Computed values

## Fe7Ge3 (C2/m)
DFT-r2SCAN results
remark: metallic, and in good metals electrons carry most of the heat
K/G: 2.67
longitudinal sound velocity: 5.14 km s⁻¹
S-wave velocity VS: 2.57 km s⁻¹
Debye-averaged speed of sound: 2.88 km s⁻¹
Debye temperature θD: 369 K
glass limit of κ_lat: 1.1 W/mK

## Co3Fe (P4/nmm)
DFT-r2SCAN results
remark: metallic, and in good metals electrons carry most of the heat
K/G: 1.81
longitudinal sound velocity: 6.37 km s⁻¹
S-wave velocity VS: 3.59 km s⁻¹
Debye-averaged speed of sound: 3.99 km s⁻¹
Debye temperature θD: 532 K
glass limit of κ_lat: 1.5 W/mK

## Ta2CrTe6 (P-1)
r2SCAN+rVV10 results
remark: metallic, and in good metals electrons carry most of the heat
K/G: 1.53
longitudinal sound velocity: 2.56 km s⁻¹
S-wave velocity VS: 1.51 km s⁻¹
Debye-averaged speed of sound: 1.67 km s⁻¹
Debye temperature θD: 164 K
glass limit of κ_lat: 0.34 W/mK

## Ca4Te3S (P2/c)
r2SCAN+rVV10 results
K/G: 1.50
longitudinal sound velocity: 4.62 km s⁻¹
S-wave velocity VS: 2.74 km s⁻¹
Debye-averaged speed of sound: 3.04 km s⁻¹
Debye temperature θD: 292 K
glass limit of κ_lat: 0.59 W/mK

## yttrium hexaboride (Pm-3m)
DFT-r2SCAN results
remark: metallic, and in good metals electrons carry most of the heat
K/G: 2.08
longitudinal sound velocity: 8.89 km s⁻¹
S-wave velocity VS: 4.81 km s⁻¹
Debye-averaged speed of sound: 5.37 km s⁻¹
Debye temperature θD: 747 K
glass limit of κ_lat: 2.3 W/mK
observed: Debye temperature 706 K (CaB6-type cubic, single crystal, calorimetric, low-temperature specific heat)

## hexagonal Y3Ge5 (P-62c)
DFT-r2SCAN results
remark: metallic, and in good metals electrons carry most of the heat
K/G: 1.44
longitudinal sound velocity: 5.09 km s⁻¹
S-wave velocity VS: 3.06 km s⁻¹
Debye-averaged speed of sound: 3.38 km s⁻¹
Debye temperature θD: 362 K
glass limit of κ_lat: 0.81 W/mK

## Y2Rh4GaGe3 (P-4m2)
DFT-r2SCAN results
remark: metallic, and in good metals electrons carry most of the heat
K/G: 4.05
longitudinal sound velocity: 4.92 km s⁻¹
S-wave velocity VS: 2.12 km s⁻¹
Debye-averaged speed of sound: 2.39 km s⁻¹
Debye temperature θD: 274 K
glass limit of κ_lat: 0.76 W/mK

## ReCs3O5 (Cmcm)
DFT-r2SCAN results
K/G: 2.18
longitudinal sound velocity: 3.02 km s⁻¹
S-wave velocity VS: 1.61 km s⁻¹
Debye-averaged speed of sound: 1.80 km s⁻¹
Debye temperature θD: 192 K
glass limit of κ_lat: 0.45 W/mK